We ran CHGNet 0.3.0+D3(BJ) (machine-learned potential) on orthorhombic silicon diselenide (under biaxial strain of -0.75% in the (001) plane) (remark: without LO-TO splitting) and found that its highest phonon wavenumber at q = 0 (without LO–TO splitting) is 433 1/cm. In experiments on unstrained SiSe2 (bulk chain structure of edge-sharing tetrahedra, Ibam), the highest zone-centre phonon is 515 cm⁻¹ (Raman). We ran RPBE on Sc3LaO6 (R3) (remark: without LO-TO splitting) and found that its highest phonon wavenumber at q = 0 (without LO–TO splitting) is 624 1/cm. When chalcopyrite-type LiPN2 (under biaxial strain of -0.5% in the (001) plane) is calculated with GGA-PBE (remark: without LO-TO splitting), the highest phonon wavenumber at q = 0 (without LO–TO splitting) is 1019 1/cm. When In4Ga2Sb3As3 (Cm) is calculated with PET-OMAD-S (machine-learned potential) (remark: without LO-TO splitting), the highest phonon wavenumber at q = 0 (without LO–TO splitting) is 225 1/cm. When magnesium arsenide (Pn-3m) (at the lattice parameters of Mg3P2) is calculated with GGA-PBE (remark: without LO-TO splitting), the highest phonon wavenumber at q = 0 (without LO–TO splitting) is 385 1/cm. When Nb6AlSiC4 (P-6m2) is calculated with PET-MAD-S 1.6 (machine-learned potential) (remark: without LO-TO splitting), the highest phonon wavenumber at q = 0 (without LO–TO splitting) is 580 1/cm. We ran PET-OMat-S (machine-learned potential) on ordered PbS0.4Se0.6 (R-3m) (remark: without LO-TO splitting) and found that its highest phonon wavenumber at q = 0 (without LO–TO splitting) is 211 1/cm. We ran LDA on D022 zirconium trialuminide (remark: without LO-TO splitting) and found that its highest phonon wavenumber at q = 0 (without LO–TO splitting) is 344 1/cm. When tin(IV) sulfide (Ibam) is calculated with rVV10 (remark: without LO-TO splitting), the highest phonon wavenumber at q = 0 (without LO–TO splitting) is 368 1/cm. Experiment gives SnS2 (P-3m1) a highest zone-centre phonon of 339 cm⁻¹ (single crystal, room-temperature far-infrared reflectivity). When Na3SI (Pm-3m) (relaxed from the R32 structure) is calculated with GGA-PBE (remark: without LO-TO splitting), the highest phonon wavenumber at q = 0 (without LO–TO splitting) is 304 1/cm. We ran MACE-MPA-0 (machine-learned potential) on Zn2SiMoO7 (Cm) (remark: without LO-TO splitting) and found that its highest phonon wavenumber at q = 0 (without LO–TO splitting) is 935 1/cm. We ran r²SCAN on GaAlN2 (P3m1) (-2.4% biaxial strain in the (11-20) plane) (remark: without LO-TO splitting) and found that its highest phonon wavenumber at q = 0 (without LO–TO splitting) is 820 1/cm. We ran PET-OMat-S (machine-learned potential) on an isolated sheet of ordered SnS0.5Te0.5 (remark: without LO-TO splitting) and found that its highest phonon wavenumber at q = 0 (without LO–TO splitting) is 264 1/cm. When HgPbTe2 (P4/mmm) is calculated with vdW-DF2 (remark: without LO-TO splitting), the highest phonon wavenumber at q = 0 (without LO–TO splitting) is 69 1/cm. When AlInO3 (R3c) is calculated with MACE-MPA-0 (machine-learned potential) (remark: without LO-TO splitting), the highest phonon wavenumber at q = 0 (without LO–TO splitting) is 650 1/cm. We ran GGA-PBEsol on YAl3Ga2N6 (P3m1) (-3.6% biaxial strain in the (0001) plane, other dimensions held) (remark: without LO-TO splitting) and found that its highest phonon wavenumber at q = 0 (without LO–TO splitting) is 793 1/cm.